Simulation summary

Q: What does DFT-PBEsol give for rhombohedral In4NaI5 (R-3m)?
A: The C13 is 15.92 GPa, the C33 is 23.10 GPa, the C44 is 14.13 GPa, the Voigt-Reuss-Hill Poisson ratio ν_VRH is 0.325, the longitudinal sound velocity vl (polycrystalline) is 2.364 km/s and the transverse wave speed cT in a polycrystalline solid is 1.204 km/s.

Task: estimate the DFT-PBEsol result for tetragonal Au9MnTi2 (P4/mmm).
Answer: volume 16.8 Å^3/atom

Task: estimate the DFT-r2SCAN result for tetragonal silver tetrathiophosphate (Ag3PS4) (I-42m).
Answer: D_calc 4.635 g/cm^3, average nearest-neighbour interatomic distance 2.244 Å, lattice parameter along the a axis 5.660 Å, c-axis length 10.80 Å and mean Ag-site bond distance (CN = 4) 2.555 Å

Task: estimate the TASK result for urea (CH4N2O) (under 4 GPa pressure).
Answer: calculated bandgap 6.90 eV
When CH4N2O (P-421m) at ambient pressure is measured, the optical gap is 6.18 eV (optical data).

Task: estimate the DFT-PBEsol result for trigonal Cu7Rh2 (P-31m).
Answer: electronic DOS in a window of about ±0.2 eV centered on the Fermi energy 0.500 states/eV per atom, G_VRH 76.04 GPa, Hill-averaged Young's modulus 201.8 GPa, C11 332.8 GPa, C12 142.9 GPa and C13 116.8 GPa

Q: What does DD-PBE0 give for triclinic Au3YO6 (P-1) (cell parameters taken from ScAu3O6)?
A: The calculated Eg^dir is 2.596 eV.

Q: What does EV93 give for monoclinic C7H8S (P2_1) (+3.6% isotropic strain within the (010) plane)?
A: The me* is 1.75 m0.

Q: What does DFT-r2SCAN give for tetragonal GaKSe2 (I-42d)?
A: The me* is 0.32 m0.